According to DFT (PBE), a (100) slab of tetragonal CeCu2SiGe (I4mm) (4.1 Å thick layer) (remark: doubtful) has a density of electronic states g(E) within roughly 0.2 eV on either side of the Fermi level of 1.423 states/eV per atom.
At the vdW-DF-cx level, a neutral vacancy on the Ba sublattice in rhombohedral BaAl2B2O7 (R32) (48-site supercell, all Δμ = 0 relative to the elemental phases) (remark: doubtful: it includes the strain energy of another functional's geometry) shows a defect formation energy of 11.30 eV.
According to vdW-DF2, WVO4 (P21) has an E_form of -2.58 eV/atom.
According to hybrid DFT (HSE06), hexagonal GdH3O3 (P6_3/m) has a calculated widest band gap in the vicinity of the Fermi level of 5.353 eV, a calculated E_gap (HOMO-LUMO) of 5.353 eV and a maximum atom-resolved spin moment of 6.852 μ_B.
According to MACE-MPA-0 (machine-learned potential), a neutral Al antisite on the Cd site in defect chalcopyrite CdAl2Te4 (35-site supercell, all Δμ = 0 relative to the elemental phases) has a defect formation energy of 0.45 eV.
According to DFT-LDA, a neutral native Ga interstitial in rhombohedral InGaMgO4 (R3m) (28-site supercell, all Δμ = 0 relative to the elemental phases) has a defect formation energy of 4.60 eV.
According to DFT (PBE), the (110) surface of TiNbC2 (P4/mmm) (8.8 Å film) has a density of electronic states g(E) within roughly 0.2 eV on either side of the Fermi level of 0.247 states/eV per atom.
At the DFT (PBE) level, a (010) slab of orthorhombic CoNi2Al2 (Imm2) (5.3 Å thick layer) shows a mean nearest-neighbour distance of 2.434 angstrom, a slab thickness d between the centres of the outermost atoms of 3.791 angstrom and a minimum nearest-neighbour distance of 2.370 angstrom.
According to DFT (PBEsol), a (11-20) slab of rhombohedral In2NAs (R3m) (7.7 Å thick layer) has a valence band maximum below the vacuum level of 4.83 eV.
At the DFT (PBE) level, trigonal NiCuAl (P3m1) shows a unit-cell edge length a of 2.685 angstrom, a unit-cell parameter c of 6.040 angstrom, a D_calc of 6.571 g cm⁻³, a mean nearest-neighbour distance of 2.490 angstrom and a minimum nearest-neighbour distance of 2.455 angstrom.
According to MACE-MPA-0 (machine-learned potential), the (100) surface of SrZrAg2Ga2 (Imm2) (8.6 Å film) has a surface energy σ of 1.04 J m⁻².
At the hybrid DFT (HSE06) level, cubic Ca6SnGeO2 (Fm-3m) shows a calculated band gap of 0.40 eV.
According to DFT (r2SCAN), Ge at the Al position in B2 IrAl (x_Ge = 12.5%) (remark: doubtful) has a density of electronic states g(E) within roughly 0.4 eV on either side of the Fermi level of 0.403 states/eV per atom.
At the PBE+D3(BJ) level, Sb at the Se position in trigonal Mo2S2SeTe (P3m1) (1 of 4 replaced) shows a calculated E_gap (HOMO-LUMO) of 0.000 eV.
Experimentally, SnO2 (P42/mnm) has an electron affinity of 4.8 eV. According to HSE06@PBE, the (001) surface of rutile SnO2 (P42/mnm) (4.9 Å film) has an electron affinity of 5.80 eV.
According to PBE+D3(BJ), monoclinic CsRb3As4O8 (Pm) has a volume of 20.2 Å³/atom.
At the PW91 level, NbIrSi (Pnma) (remark: doubtful: it includes the strain energy of another functional's geometry) shows an E_form of -0.83 eV/atom.
At the DFT-LDA level, a (11-20) slab of trigonal NbAlN2 (P-3m1) (7.2 Å thick layer) shows an electron work function of 3.96 eV.
According to DFT-LDA, niobium has a density of electronic states g(E) within roughly 0.2 eV on either side of the Fermi level of 1.531 states/eV per atom and a mean carrier speed at the Fermi energy of 5.565 10⁵ m/s.
At the DFT (PBE) level, monoclinic ordered AlP0.6Sb0.4 (C2) shows a mean interatomic distance between phosphorus and its 4 nearest neighbouring atoms of 2.409 angstrom.
At the rVV10 level, H4FeMnO4 (P2/m) (remark: not the ground state) shows a calculated band gap of 0.24 eV.
Measurements on Al4C3 (R-3m) find a volume of 11.42 Å³/atom (diffraction). At the SevenNet-l3i5 (machine-learned potential) level, rhombohedral aluminum carbide shows a volume of 11.7 Å³/atom.
At the DFT (PBEsol) level, S at the I position (3-fold site) in trigonal Cr5P4I4 (P3m1) (1 of 8 replaced) shows an energy of substitution of -0.36 eV.
At the AM05 level, WNbO4 (P-421m) shows a density of electronic states g(E) within roughly 0.4 eV on either side of the Fermi level of 0.378 states/eV per atom.
At the DFT (PBEsol) level, monoclinic Y3ScGaInN6 (Cm) shows a reciprocal of the direction-averaged inverse hole effective mass of 0.547 mₑ.
According to AM05, a neutral vacancy on the Mo sublattice (next to 8 Al and 2 Ni) in tetragonal Mo2CuNiAl8 (P4/mmm) (24-site supercell, all Δμ = 0 relative to the elemental phases) (remark: doubtful: it includes the strain energy of another functional's geometry) has a defect formation energy of 3.13 eV.
In experiments on LaCuO2 (R-3m), a = 3.833, c = 17.092 Å (delafossite). At the DFT (PBEsol) level, delafossite LaCuO2 (R-3m) shows a unit-cell edge length a of 3.819 angstrom and a unit-cell parameter c of 16.81 angstrom.
According to vdW-DF-C09, tetragonal Li2Mg (I4/mmm) has an out-of-plane (c-axis) ρλ product of 10.01 10⁻¹⁶ Ω m².
At the DFT (PBEsol) level, a (010) slab of monoclinic TaNb2P3 (Cc) (7.0 Å thick layer) shows a surface energy σ of 2.61 J m⁻².
At the DFT (r2SCAN) level, neutral interstitial O in rhombohedral ordered MgS0.5Se0.5 (R3m) (periodic cell with 32 atoms) shows a maximum host-atom displacement Δr_max of 0.714 angstrom.
At the MACE-MPA-0 (machine-learned potential) level, a neutral vacancy on the Si sublattice (6-fold site) in rhombohedral ordered Ge0.5Si2.5N4 (R-3m) (28-site supercell, all Δμ = 0 relative to the elemental phases) shows a defect formation energy of 8.35 eV.
According to DFT (PBEsol), Sc at the Ta position in monoclinic TiTaGe2Si2 (C2) (1 of 6 replaced) has a density of electronic states g(E) within roughly 0.4 eV on either side of the Fermi level of 0.293 states/eV per atom.